Simulation summary

PW91 run on ScAlN2 (Pmmn) (remark: doubtful: it includes the strain energy of another functional's geometry) finished: heat of formation = -1.80 eV per atom
PBE+D3(BJ) run on Hf4S5Se3 (P3m1) finished: heat of formation = -1.56 eV per atom
r²SCAN run on SnZnO₃ (R32, No. 155) (remark: doubtful: it includes the strain energy of another functional's geometry) finished: heat of formation = -1.72 eV per atom
GGA-PBE run on B₂AlP₂N (P3m1, No. 156) finished: heat of formation = 0.04 eV per atom
GGA-PBE run on PtCoNi2B2 (Fmm2) finished: heat of formation = -0.17 eV per atom
GGA-PBE run on NbAg₃S₂Te₂ (Cmm2, No. 35) finished: heat of formation = -0.24 eV per atom
SCAN run on Te₂Se₇ (P1, No. 1) (remark: doubtful: it includes the strain energy of another functional's geometry) finished: heat of formation = 0.03 eV per atom
PBE+D3(BJ) run on Al₂NP (P6̄m2, No. 187) (remark: doubtful: it relaxed to a cell whose proportions differ from the given one's by over 8%) finished: heat of formation = 0.20 eV per atom
SevenNet-l3i5 (machine-learned potential) run on In4PAsSb2 (R3m) finished: heat of formation = -0.15 eV per atom
r²SCAN run on WAs (P6₃mc, No. 186) finished: heat of formation = 0.51 eV per atom
PET-OMat-S (machine-learned potential) run on Ru₃Ag (Pm3̄m, No. 221) finished: heat of formation = 0.61 eV per atom
r²SCAN run on ZnGe₂O₅ (P1̄, No. 2) finished: heat of formation = -1.78 eV per atom
GGA-PBE run on Ga₃InSb₄ (R3m, No. 160) finished: heat of formation = -0.13 eV per atom
GGA-PBE run on ZnHgSSe (P3m1, No. 156) finished: heat of formation = -0.42 eV per atom
PET-OMat-S (machine-learned potential) run on GaSb (I4̄m2, No. 119) finished: heat of formation = 0.03 eV per atom; vs experiment: GaSb (zincblende, F-43m): formation enthalpy -43.9 kJ/mol (300 K)
PET-MAD-S 1.6 (machine-learned potential) run on Ta3W (Cmmm) finished: heat of formation = -0.03 eV per atom
DFT-LDA run on Pb₂Cs₂I₃Br₃ (Pmm2, No. 25) (remark: doubtful: it includes the strain energy of another functional's geometry) finished: heat of formation = -1.39 eV per atom
rev-vdW-DF2 run on Ti2SSe2Te (P3m1) finished: heat of formation = -1.03 eV per atom
r2SCAN+rVV10 run on β-Si3N4 (P63/m), started as P63/m (remark: doubtful: it includes the strain energy of another functional's geometry) finished: heat of formation = -1.39 eV per atom; vs experiment: formation enthalpy -828 kJ/mol, or -1.226 eV/atom (powder, 298.15 K, fluorine combustion calorimetry)
r2SCAN+rVV10 run on Bi₂SeTe₂ (R3̄m, No. 166) (remark: doubtful: it includes the strain energy of another functional's geometry) finished: heat of formation = -0.34 eV per atom; vs experiment: formation enthalpy -0.232 eV/atom
MACE-MPA-0 (machine-learned potential) run on Pb₃GeO₄ (Cm, No. 8) (remark: doubtful: it includes the strain energy of another functional's geometry) finished: heat of formation = -1.19 eV per atom
GGA-PBEsol run on InCuO₃ (R3m, No. 160) finished: heat of formation = -1.05 eV per atom
MACE-MPA-0 (machine-learned potential) run on NbAlN₂ (R3̄m, No. 166) finished: heat of formation = -0.99 eV per atom
PET-OMat-S (machine-learned potential) run on Cd₄S₂SeTe (P4mm, No. 99) (remark: doubtful: it includes the strain energy of another functional's geometry) finished: heat of formation = -0.41 eV per atom
optB86b-vdW run on AlZn (Cmmm, No. 65) finished: heat of formation = 0.07 eV per atom
SCAN run on AlGaAs₂ (C222, No. 21) (remark: doubtful: it includes the strain energy of another functional's geometry) finished: heat of formation = -0.49 eV per atom
GGA-PBE run on TaWSe4 (Cmmm) (remark: doubtful: it includes the strain energy of another functional's geometry) finished: heat of formation = -0.30 eV per atom
SevenNet-l3i5 (machine-learned potential) run on AuLiB₂C₂ (P3̄m1, No. 164) finished: heat of formation = -0.08 eV per atom
GGA-PBEsol run on LiCsSe₂ (P6₃/mmc, No. 194) finished: heat of formation = -0.68 eV per atom
GGA-PBEsol run on Fe₂ZnSr₃O₆ (P4/mmm, No. 123) finished: heat of formation = -2.01 eV per atom
DFT-LDA run on Ni₃Pt₂Co₃ (P4̄m2, No. 115) finished: heat of formation = -0.04 eV per atom
GGA-PBEsol run on RuZrBa₂O₆ (P4/mmm, No. 123) finished: heat of formation = -2.65 eV per atom